Computed values

compound; symmetry; system; theory; result; lab value
In2ScYN4; Cm, monoclinic; -; PBEsol; "lattice constant a 10.92 Å; lattice constant b 3.308 Å; lattice constant c 5.667 Å; density 6.892 g/cm³; mean distance to the nearest neighbour 2.280 Å; β of the conventional cell 99.15 °"; -
ordered Cd0.5Zn0.5Te; P3m1, trigonal; As_Te (next to 3 Cd and 1 Zn), 5.56% As doping; PBE; "lattice constant a 4.465 Å; lattice constant c 7.429 Å; mean distance from the doped site to its 4 nearest neighbours 2.565 Å; change in volume per atom -1.438 %"; -
InSc3Y2N6; Cm, monoclinic; -; PBEsol; "lattice constant a 16.93 Å; lattice constant b 3.288 Å; lattice constant c 5.714 Å"; -
WHfN2; Pmm2, orthorhombic; -; PBEsol; "lattice constant a 2.868 Å; lattice constant b 2.933 Å; lattice constant c 5.096 Å"; -
cadmium gallate spinel; -; -; PBE; lattice constant a 8.754 Å; a = 8.601 Å (diffraction)
NiRuSi; Pm, monoclinic; Al_Ni (site 4 of 4), substitution level 1/8; PBEsol; "lattice constant a 5.027 Å; lattice constant b 3.830 Å; lattice constant c 7.476 Å; mean distance from the doped site to its 13 nearest neighbours 2.651 Å; change in volume per atom 1.373 %"; -
Pd5InP; P4/mmm; -; r2SCAN; "lattice constant a 3.954 Å; lattice constant c 6.968 Å"; a = 3.93, c = 6.927 Å (powder, Rietveld refinement)
Cu3Ag2Se4; P-43m, cubic; -; PBEsol; lattice constant a 5.740 Å; -
zincblende zinc(II) sulfide; F-43m, cubic; N_S, 25% N doping; PBE; "lattice constant a 5.218 Å; mean distance from the doped site to its 4 nearest neighbours 1.981 Å; change in volume per atom -12.12 %"; -
chalcopyrite magnesium silicon nitride; -; -; PBE; "lattice constant a 4.623 Å; lattice constant c 8.078 Å; density 3.093 g/cm³; mean distance to the nearest neighbour 1.849 Å; shortest distance between two atoms 1.763 Å"; MgSiN2 (Pna21): density 3.12 g/cm³ (X-ray density, X-ray powder diffraction)
ordered W0.5Mo0.5Se2; Pmmn, orthorhombic; -; r2SCAN+D3(BJ); "lattice constant a 3.301 Å; lattice constant b 13.04 Å; lattice constant c 5.719 Å; density 8.037 g/cm³; mean distance to the nearest neighbour 2.526 Å; mean spacing of the layers 6.518 Å"; -
hexagonal close-packed zinc; -; Cd_Zn, 6.25% Cd doping; PBE; "lattice constant a 2.671 Å; lattice constant c 5.077 Å; mean distance from the doped site to its 12 nearest neighbours 2.878 Å; change in volume per atom 4.675 %"; -
TiSnO4; Cmmm; Zr substituting for Ti, 1 in 4; PBEsol; "lattice constant a 6.703 Å; lattice constant b 6.689 Å; lattice constant c 3.103 Å; mean distance from the doped site to its 6 nearest neighbours 2.078 Å; change in volume per atom 2.767 %"; -
ordered InP0.5Sb0.5; R3m, rhombohedral; S_Sb, substitution level 1/7; PBEsol; "lattice constant a 4.357 Å; lattice constant c 21.50 Å; mean distance from the doped site to its 4 nearest neighbours 2.642 Å; change in volume per atom -1.334 %"; -
PbCdSSe; P3m1; -; rev-vdW-DF2; "lattice constant a 4.070 Å; lattice constant c 6.987 Å"; -
Al7Pt3MoW; P312, trigonal; -; r2SCAN; "lattice constant a 4.942 Å; lattice constant c 8.491 Å"; -